Crystal & Symmetry & Case & Theory & Remark & Result & observed \\
\hline
InSc$_2$O & #166 & at 4.5 GPa & SCAN & - & density of states within about 0.2 eV of the Fermi level 0.283 states/eV per atom; mean Fermi velocity 5.170 10⁵ m/s & - \\
C$_{14}$H$_{12}$N$_2$O$_4$ & #2 & at 1.5 GPa & r2SCAN+D3(BJ) & doubtful: the cell's symmetry or starting geometry may have kept it from a lower structure & lattice constant b 8.676 Å; lattice constant c 9.181 Å; density 1.684 g/cm³; change in volume -8.369 % & C14H12N2O4 (P-1): a = 3.804, b = 8.874, c = 9.876 Å (single crystal, 150 K, single-crystal diffraction, on the paper's own axes) \\
Al$_4$Au$_3$La$_2$Ge & #115 & under uniaxial strain of -1% in the [100] direction & r2SCAN+SOC & - & density of states within about 0.2 eV of the Fermi level 0.356 states/eV per atom; energy relative to the unstrained cell 0.746 meV/atom; uniaxial stress, positive in tension -1.131 GPa & - \\
Co5CuAl4 & P4/mmm & at 5 GPa & rVV10 & - & volume 11.3 Å³/atom & - \\
Cu$_2$WTi$_3$ & #123 & - & HSE06 & - & theoretical band gap 0.00 eV & - \\
AlMg$_2$Si$_2$ & #71 & - & PBEsol & - & bulk modulus 69 GPa & - \\
2H-tungsten diselenide & - & - & rev-vdW-DF2 & - & mean electron effective mass 0.48 m_e & - \\
NaRb$_2$NF$_6$ & #225 & with the lattice vectors of Cs$_2$NaNF$_6$ & r²SCAN & - & theoretical smallest direct gap 3.243 eV & - \\
Pb$_3$SnMn$_2$ & #42 & - & PBEsol & - & net magnetic moment 0.97 μB/atom & - \\
Sb3GaS4Te2 & Cm & on the lattice of In3GaS4Te2 & PBEsol & - & density of states within about 0.2 eV of the Fermi level 0.154 states/eV per atom & - \\
NiMn$_2$O$_8$ & #147 & parallel (FM) spin order & rev-vdW-DF2 & - & net magnetic moment 0.18 μB/atom & - \\
GaRh & #198 & - & PBEsol+DMFT & - & largest lasting moment of a d shell in the paramagnet 0.064 μB; largest instantaneous moment of a d shell 1.180 μB; mass enhancement of the quasiparticles 1.107 & - \\
Rh$_8$Ge & #139 & - & PET-MAD-S 1.6 (machine-learned potential) & - & formation energy -0.06 eV/atom & - \\
AlInPSb & #115 & - & r²SCAN & - & elastic constant C13 46.17 GPa; elastic constant C33 91.77 GPa; elastic constant C44 40.05 GPa; Poisson's ratio (Hill average) 0.275; Vickers hardness (empirical estimate) 4.936 GPa; longitudinal speed of sound in a polycrystal 4.845 km/s & - \\
AlIr$_2$Ca$_2$ & #71 & under uniaxial strain of +0.75% in the [001] direction & r²SCAN & - & lattice constant a 3.954 Å; lattice constant b 5.698 Å; lattice constant c 9.138 Å; density 7.929 g/cm³; mean distance to the nearest neighbour 2.711 Å; shortest distance from Ir to its first shell of neighbours 2.511 Å & - \\
Cd8Se5STe2 & F222 & - & PET-MAD-S 1.6 (machine-learned potential) & without LO-TO splitting & highest zone-center phonon frequency 179 cm-1 & - \\